{"formula": "cubic perovskite TlMnCl3", "sg": "Pm-3m", "xc": "DFT-LDA", "remark": "in its own antiferromagnetic order", "magnetic moment per atom [μB per atom]": 0.00}
{"formula": "B2 FeTi", "xc": "HSEsol", "magnetic moment per atom [μB per atom]": 0.32}
{"formula": "hexagonal GaCr2C", "sg": "P63/mmc", "xc": "PBE0", "remark": "in its own antiferromagnetic order", "magnetic moment per atom [μB per atom]": 0.00}
{"formula": "honeycomb IrNa2O3", "xc": "BLYP", "remark": "in its own antiferromagnetic order", "magnetic moment per atom [μB per atom]": 0.00}
{"formula": "cubic EuB6", "sg": "Pm-3m", "xc": "DFT-LDA", "remark": "in its own antiferromagnetic order", "magnetic moment per atom [μB per atom]": 0.00, "experimental value": "saturation moment per atom 1 μB (cubic hexaboride)"}
{"formula": "hexagonal Al5Co2", "sg": "P63/mmc", "xc": "vdW-DF2", "magnetic moment per atom [μB per atom]": 0.00}
{"formula": "D022 VPt3", "sg": "I4/mmm", "xc": "BLYP", "remark": "in its own antiferromagnetic order", "magnetic moment per atom [μB per atom]": 0.00, "experimental value": "saturation moment per atom 0.025 μB (4.2 K, high-field magnetization to 150 kOe)"}
{"formula": "TlAgSe2", "sg": "P-31m", "xc": "rVV10", "magnetic moment per atom [μB per atom]": 0.00}
{"formula": "tetragonal KO2", "xc": "optB86b-vdW", "magnetic moment per atom [μB per atom]": 0.33}
{"formula": "cubic Pt2Tm", "sg": "Fd-3m", "xc": "DFT-LDA", "remark": "4f moments left out", "magnetic moment per atom [μB per atom]": 0.00}
{"formula": "cubic Ti4CdCu3O12", "sg": "Im-3", "xc": "DFT (r2SCAN)", "remark": "in its own antiferromagnetic order", "magnetic moment per atom [μB per atom]": 0.00}
{"formula": "beta1-Ni3Si", "xc": "PBE0", "magnetic moment per atom [μB per atom]": 0.00}
{"formula": "K2NiF4-type RuSr2O4", "xc": "vdW-DF2", "remark": "in its own antiferromagnetic order", "magnetic moment per atom [μB per atom]": 0.00}
{"formula": "fluorite-type LaH2", "sg": "Fm-3m", "xc": "DFT (r2SCAN)", "magnetic moment per atom [μB per atom]": 0.00}
{"formula": "berthierite (FeSb2S4)", "sg": "Pnma", "xc": "PBE0", "remark": "in its own antiferromagnetic order", "magnetic moment per atom [μB per atom]": 0.00}
{"formula": "hexagonal MnCsBr3", "sg": "P63/mmc", "xc": "SCAN", "remark": "in its own antiferromagnetic order", "magnetic moment per atom [μB per atom]": 0.00}
{"formula": "C14 Mn2Ti", "xc": "r2SCAN+D4", "remark": "in its own antiferromagnetic order", "magnetic moment per atom [μB per atom]": 0.00}
{"formula": "Cu2MnAl Heusler alloy", "sg": "Fm-3m", "xc": "DFT-LDA", "magnetic moment per atom [μB per atom]": 0.81, "experimental value": "net moment 0.9 μB/atom (roughly, at 4 K, by vibrating-sample magnetometry, on single crystals)"}
{"formula": "AlB2-type CrB2", "xc": "HSEsol", "magnetic moment per atom [μB per atom]": 0.75}
{"formula": "NiTa2O6", "sg": "P42/mnm", "xc": "B3LYP", "remark": "in its own antiferromagnetic order", "magnetic moment per atom [μB per atom]": 0.00}
{"formula": "tetragonal Fe2Ge3", "sg": "P-4c2", "xc": "LAK", "magnetic moment per atom [μB per atom]": 0.00}
{"formula": "BaMn2As2", "sg": "I4/mmm", "xc": "revPBE", "remark": "in its own antiferromagnetic order", "magnetic moment per atom [μB per atom]": 0.00}
{"formula": "C40 NbSi2", "sg": "P6222", "xc": "DFT (r2SCAN)", "magnetic moment per atom [μB per atom]": 0.00}
{"formula": "Th3P4-type La3S4", "xc": "AM05", "magnetic moment per atom [μB per atom]": 0.00}